hexagonal zinc sulfide, uniaxial strain ε = -3% along [0001] by vdW-DF => hole effective mass (harmonic mean over directions) 0.397 m_0, energy relative to the unstrained structure 5.437 meV per atom, uniaxial stress (+ tensile, − compressive) -2.924 GPa [expt.: unstrained ZnS (P63mc): hole mass 0.49 m_e (in the basal plane, top)]
rock-salt scandium monosulfide in Fm-3m, no. 225, uniaxial strain ε = +0.8% along [001] by PBEsol => density of electronic states g(E) within roughly 0.2 eV on either side of the Fermi level 0.510 states/eV per atom, average band velocity magnitude at EF 7.442 10⁵ m/s, ħω_p (directional average) 6.797 eV, ħω_p,ab 6.823 eV, c-axis Drude plasma frequency 6.745 eV, ⟨ρλ⟩ (orientational average) 8.386 10⁻¹⁶ Ω m²
NaAlGe in P4/nmm, no. 129 by r2SCAN => density of electronic states g(E) within roughly 0.2 eV on either side of the Fermi level 0.083 states/eV per atom
rhombohedral aluminum carbide in R-3m, no. 166, under biaxial strain of +1% in the (0001) plane by PBE+D3(BJ) => energy relative to the unstrained structure 3.054 meV per atom, mean biaxial stress (tension positive) 4.254 GPa
TiNbC2 in P-3m1, no. 164 by PBEsol => E_f -0.37 eV atom⁻¹
ZrNbMo2 in Fm-3m, no. 225 by PBEsol => volume 17.0 Å3/atom
scandium arsenide (ScAs) in Fm-3m, no. 225, fixed ScSb cell by PBEsol => density of electronic states g(E) within roughly 0.2 eV on either side of the Fermi level 0.140 states/eV per atom, ħω_p (directional average) 2.190 eV, ⟨ρλ⟩ (orientational average) 60.37 10⁻¹⁶ Ω m²
B1 cesium fluoride by PBEsol => volume 26.3 Å3/atom [expt.: volume 27.11 Å³/atom (diffraction)]
B2 PdCu by PBE => E_f -0.12 eV atom⁻¹ [expt.: formation enthalpy -25.3 kJ/mol]
silicon carbide (SiC) in P3m1, no. 156, uniaxial strain ε = +2% along [1-100] by PBEsol => energy relative to the unstrained structure 5.818 meV per atom, uniaxial stress (+ tensile, − compressive) 8.681 GPa
InGaNAs in R3m by PBEsol (remark: doubtful) => average band velocity magnitude at EF 4.539 10⁵ m/s
TiGa2 in P6/mmm, no. 191 by MACE-MPA-0 (machine-learned potential) => volume 15.3 Å3/atom
δ′-niobium nitride in P63/mmc, no. 194, under biaxial strain of -1.2% in the (0001) plane by r2SCAN => volume 10.5 Å3/atom [expt.: unstrained NbN (P63/mmc): volume 10.55 Å³/atom (diffraction)]
MgO in Fm-3m, -0.8% uniaxial strain along [001] by PET-OMAD-S (machine-learned potential) => energy relative to the unstrained structure 0.479 meV per atom, uniaxial stress (+ tensile, − compressive) -2.084 GPa
half-Heusler ScNiSb by LDA+SOC (remark: doubtful: the gap is so narrow that the bands may be inverted) => hole effective mass (harmonic mean over directions) 0.377 m_0
half-Heusler MgNiSb by WC => calculated band gap 0.00 eV
zinc-blende indium phosphide, under biaxial strain of +0.75% in the (111) plane by PBEsol => longitudinal wave velocity of the polycrystalline aggregate 4.754 km/s, S-wave velocity of the polycrystalline material 2.612 km/s, Debye temperature from elastic wave velocities 294.1 K [expt.: unstrained InP (zincblende, F-43m): longitudinal speed of sound 5.13 km/s (300 K), transverse speed of sound 3.103 km/s (300 K, one of two shear modes), Debye temperature 321 K (0 K)]
bcc potassium, under an applied pressure of 1 GPa by PBEsol => dimensionless electron–phonon coupling λel-ph 0.060, electron mean free path (EMFP) at 300 K 96.02 nm [expt.: K (Im-3m) at ambient pressure: electron–phonon coupling constant 0.13 (empirical, from tunnelling, Tc and specific heat)]
TiTaW2 in P4/mmm, no. 123 by PET-OMAD-S (machine-learned potential) => modulus of rigidity (Hill average) 42.63 GPa, aggregate Young's modulus Y (VRH) 119.6 GPa, elastic constant C11 264.4 GPa, elastic constant C12 170.6 GPa, elastic constant C13 179.3 GPa, elastic constant C33 263.4 GPa
B2 ruthenium aluminide in Pm-3m, no. 221 by PBEsol => electrical resistivity at 300 K 6.7 μΩ cm [expt.: resistivity 14.3 μΩ cm (polycrystal, 300 K, van der Pauw)]
AlB2-type scandium diboride, +2.25% [11-20]/[1-100] shear strain by r2SCAN => density of electronic states g(E) within roughly 0.2 eV on either side of the Fermi level 0.281 states/eV per atom, average band velocity magnitude at EF 6.297 10⁵ m/s, ħω_p (directional average) 5.606 eV, ⟨ρλ⟩ (orientational average) 10.44 10⁻¹⁶ Ω m², energy relative to the unstrained structure 3.732 meV per atom, τ_shear 5.279 GPa
MgCdSe2 in P3m1, no. 156 by LDA => E_f -0.89 eV atom⁻¹
MnP-type nickel monosilicide by PBEsol => density 6.098 g/cm³, average distance from each atom to its closest neighbor 2.266 angstrom, unit cell dimension a 5.142 angstrom, unit-cell edge length b 3.319 angstrom, lattice parameter c 5.539 angstrom, average of the 10 shortest interatomic distances from the Ni site 2.463 angstrom [expt.: density 5.86 g/cm³ (B31 (MnP type)), a = 5.175, b = 3.332, c = 5.609 Å (diffraction, on the paper's own axes)]
rock-salt scandium nitride in Fm-3m, no. 225 by PBEsol => νH 0.190, longitudinal wave velocity of the polycrystalline aggregate 9.971 km/s, S-wave velocity of the polycrystalline material 6.166 km/s, Debye temperature from elastic wave velocities 906.7 K [expt.: Debye temperature 721 K]